Calculations on RhIrBaP2 (space group I-4m2) with r2SCAN meta-GGA yield a volume per atom of 19.9 A^3/atom.
Calculations on CuLaN (space group P4/nmm) with r2SCAN meta-GGA yield a volume per atom of 17.0 A^3/atom.
Calculations on SnPb2S3 (space group P2_1/m) with DFT (PBEsol) yield a calculated Eg of 0.00 eV.
Measurements on unstrained TaCo2Al (Fm-3m) find an ordered moment of 0.75 μB (for Co). With HSE06 hybrid DFT, we obtain for TaCo2Al (space group Fm-3m) (-0.75% biaxial strain in the (001) plane) a mean density of states in a window of roughly ±0.2 eV centred on EF of 0.145 states/eV per atom, a spin polarization near the Fermi level of 91.48 %, a maximum spin magnetic moment on a single atom of 1.365 Bohr magnetons, an energy relative to the unstrained structure of 1.665 meV/atom and a mean in-plane stress σ∥ (positive = tensile) of -2.688 GPa.
Calculations on Ti3Mo2 (space group I4/mmm) with vdW-DF3-opt1 yield a mean density of states in a window of roughly ±0.2 eV centred on EF of 1.601 states/eV per atom.
Calculations on calcite-type MgCO3 (under 5 GPa pressure) with DFT (PBEsol) yield a calculated Eg of 5.02 eV.
With r²SCAN+SOC, we obtain for CuNi4Hf (space group F-43m) a mean density of states in a window of roughly ±0.2 eV centred on EF of 0.585 states/eV per atom.
With DFT (PBEsol), we obtain for rutile VO2 (ε_[110] = +2%, uniaxial) a lowest zone-center optical phonon frequency (negative if imaginary) of -225.2 cm-1.
With mTASK, we obtain for WHgZnO4 (space group Cc) (remark: doubtful) a reciprocal of the direction-averaged inverse hole effective mass of 0.924 mₑ.
With HSE06 hybrid DFT, we obtain for Pb3BaO4 (space group I4mm) (fixed SrPb3O4 cell) a mean nearest-neighbor separation of 2.319 Å and a mean bond length between the Ba site and its 4 nearest neighbours of 2.528 Å.
Calculations on InCuAg2 (space group P4/mmm) with DFT-LDA yield a B0 of 129 GPa.
With DFT (PBEsol), we obtain for TiRuPdPt (space group Pmmm) (remark: without LO-TO splitting) a highest-frequency Γ mode without LO–TO splitting of 227 cm-1.